Simulation summary

calcium metatantalate (#162); DFT (PBE); volume per atom: 13.7 Å³ per atom; vs lab value: CaTa2O6 (Pnma): volume 12.41 Å³/atom (diffraction)
Ca2Zr5O12 (P1); r2SCAN meta-GGA; volume per atom: 12.6 Å³ per atom